We ran DFT-r2SCAN on PtCuAl₂ (P3m1) and found that its DOS near E_F (about ±0.2 eV) is 0.318 states/eV per atom, its Hill shear modulus is 47.31 GPa, its Young's modulus (Voigt–Reuss–Hill average) is 127.5 GPa, its C11 is 189.4 GPa, its C12 is 108.9 GPa and its C13 is 99.09 GPa.
We ran PET-MAD-S 1.6 (machine-learned potential) on CaCN2 (R-3m) (-0.75% biaxial strain in the (0001) plane) and found that its V/N is 14.5 A^3/atom. Experimentally, unstrained CaCN2 (R-3m) has a volume of 14.54 Å³/atom (diffraction).
When SrZnAsF (P4/nmm) is calculated with DFT-PBE, the computed E_g (direct) is 0.712 eV.
We ran PW91 on wurtzite ZnO (P63mc) (+1.5% biaxial strain in the (0001) plane) and found that its computed E_g (direct) is 0.852 eV. In experiments on unstrained ZnO (P63mc), the band gap is 3.3 eV (298 K).